Simulation summary

Sc2GeO [P63/mmc] by PBEsol -> ΔH_f -1.9 eV atom⁻¹
orthorhombic As3 Ga4 N1 [Amm2, orthorhombic], on the lattice of Al4NAs3 by r2SCAN -> calculated band gap 0.0 eV
cubic Au4 Cu1 In7 [P-43m, cubic] by r2SCAN -> D(E) averaged from about 0.4 eV below to about 0.4 eV above E_F 0.365 states/eV per atom
tetragonal Ca1 Ge1 K2 O4 [I-4, tetragonal] by PBEsol (remark: doubtful) -> direction-averaged hole mass m_h (harmonic mean) 4.333 m0
orthorhombic Al1 Ge1 Sc1 [Cmcm, orthorhombic] by PET-OMat-S (machine-learned potential) -> V/N 18 A^3/atom
trigonal C1 Hf6 [P-31m, trigonal] by AM05 (remark: doubtful: it includes the strain energy of another functional's geometry) -> ΔH_f -0.2 eV atom⁻¹
Cu3TaS3Te [R3m] by r2SCAN -> lowest zone-center optical phonon frequency (negative if imaginary) 79.47 1/cm
Ga5Al3As8 [P3m1] by DSH -> calculated E_g (direct) 1.902 eV
rhombohedral Al1 In4 P4 Sb1 [R3m, rhombohedral] by PET-MAD-S 1.6 (machine-learned potential) -> G_VRH 27.94 GPa, VRH-averaged elastic modulus E 72.83 GPa, elastic stiffness constant C11 102.2 GPa, elastic stiffness constant C12 42.46 GPa, elastic stiffness constant C13 37.19 GPa, elastic stiffness constant C33 118.2 GPa
Zr2MoAu [Fm-3m], +3% biaxial strain in the (001) plane by r2SCAN -> V/N 20 A^3/atom
orthorhombic Hf1 O2 [Pmn21, orthorhombic], +3.38% shear strain between [100] and [010] by r2SCAN (remark: without LO-TO splitting) -> maximum zone-center phonon frequency (no LO-TO splitting) 692 1/cm [measured: unstrained Hf1 O2 (P21/c): highest zone-centre phonon = 773 cm⁻¹ (Raman scattering)]
Th2N2Se [P-3m1] by PET-OMat-S (machine-learned potential) -> V/N 20 A^3/atom
orthorhombic N1 Zr4 [Cmmm, orthorhombic] by r2SCAN -> D(E) averaged from about 0.2 eV below to about 0.2 eV above E_F 0.582 states/eV per atom, orientationally averaged unscreened plasma frequency 2.671 eV, direction-averaged ρλ 23.21 10⁻¹⁶ Ω m²
cubic Hf1 K2 O6 Te1 [Fm-3m, cubic] by r2SCAN -> V/N 13 A^3/atom
Cs2Sr2BiAs [P4mm] by PBEsol+D3(BJ) -> V/N 41 A^3/atom
tetragonal C1 Mo2 N2 Zr1 [I4mm, tetragonal] by HSE06 -> calculated band gap 0.0 eV
orthorhombic Ca2 Cd1 S1 Te2 [Immm, orthorhombic] by BEEF-vdW -> m_e* 0.65 m0
tetragonal Co1 Fe3 Mn2 [P4/mmm, tetragonal] by MEAM (force field) (remark: without LO-TO splitting) -> maximum zone-center phonon frequency (no LO-TO splitting) 264 1/cm
trigonal Cd4 Se1 Sn2 Te5 [P3m1, trigonal] by PBEsol -> elastic stiffness constant C44 28.78 GPa, Poisson's ratio (Voigt–Reuss–Hill average) 0.315, longitudinal sound speed in the polycrystalline material 3.479 km s⁻¹, isotropic aggregate V_S 1.808 km s⁻¹, Debye characteristic temperature from elastic data 199.8 K
hexagonal Ag1 P1 Sr1 [P63/mmc, hexagonal] by r2SCAN+D3(BJ) -> V/N 23 A^3/atom [measured: volume = 23.09 Å³/atom (diffraction)]
hexagonal Ag4 Al1 Ga1 Pd2 [P-6m2, hexagonal] by r2SCAN -> D(E) averaged from about 0.2 eV below to about 0.2 eV above E_F 0.374 states/eV per atom
rhombohedral K1 O2 Rh1 [R-3m, rhombohedral] by PBEsol (remark: without LO-TO splitting) -> maximum zone-center phonon frequency (no LO-TO splitting) 512 1/cm
tetragonal Co4 Mn3 Sn1 [I4/mmm, tetragonal] by HSE06 -> D(E) averaged from about 0.2 eV below to about 0.2 eV above E_F 0.453 states/eV per atom, spin polarization around the Fermi energy -40.69 %, largest atomic spin magnetic moment 4.044 μ_B
orthorhombic Ni2 Sn1 Zr2 [Cmmm, orthorhombic] by SOGGA -> V/N 17 A^3/atom [measured: Ni2 Sn1 Zr2 (P4/mbm): volume = 17.05 Å³/atom (diffraction)]